Simulation summary

Task: estimate the the RPA on formation and cohesion (on r2SCAN's orbitals) result for brownmillerite-type dicalcium aluminate.
Answer: atomisation energy per atom within the random phase approximation (RPA) 5.79 eV atom⁻¹ and ACFDT-RPA formation energy -3.37 eV atom⁻¹
In experiments on Ca2Al2O5 (phase not stated), the formation enthalpy is -707 kcal/mol (298 K).

Task: estimate the the RPA on formation and cohesion (on r2SCAN's orbitals) result for α-dicobalt silicide.
Answer: atomisation energy per atom within the random phase approximation (RPA) 4.59 eV atom⁻¹

Q: What does the RPA on formation and cohesion (on r2SCAN's orbitals) give for NbCu2 (space group P6/mmm, #191)?
A: The atomisation energy per atom within the random phase approximation (RPA) is 4.51 eV atom⁻¹ and the ACFDT-RPA formation energy is -0.02 eV atom⁻¹.

Q: What does the RPA on formation and cohesion (on r2SCAN's orbitals) give for rock salt yttrium antimonide (space group Fm-3m, #225)?
A: The atomisation energy per atom within the random phase approximation (RPA) is 4.93 eV atom⁻¹ and the ACFDT-RPA formation energy is -1.42 eV atom⁻¹.
When it is measured, the cohesive energy is 911 kJ/mol, or 4.72 eV per atom (heats of formation) and the formation enthalpy is -249.3 kJ/mol (powder, high-temperature direct synthesis calorimetry).

Task: estimate the the RPA on formation and cohesion (on r2SCAN's orbitals) result for C2H9P2O6N (space group P-1).
Answer: atomisation energy per atom within the random phase approximation (RPA) 4.07 eV atom⁻¹ and ACFDT-RPA formation energy -1.00 eV atom⁻¹

Q: What does the RPA on formation and cohesion (on r2SCAN's orbitals) give for Ti2AlN (space group P63/mmc)?
A: The atomisation energy per atom within the random phase approximation (RPA) is 5.47 eV atom⁻¹.

Task: estimate the the RPA on formation and cohesion (on r2SCAN's orbitals) result for LiCa2Si2 (space group C2/m, #12).
Answer: atomisation energy per atom within the random phase approximation (RPA) 3.11 eV atom⁻¹ and ACFDT-RPA formation energy -0.412 eV atom⁻¹

Q: What does the RPA on formation and cohesion (on r2SCAN's orbitals) give for P4N4F8 (space group P21/c, #14)?
A: The atomisation energy per atom within the random phase approximation (RPA) is 4.15 eV atom⁻¹ and the ACFDT-RPA formation energy is -1.76 eV atom⁻¹.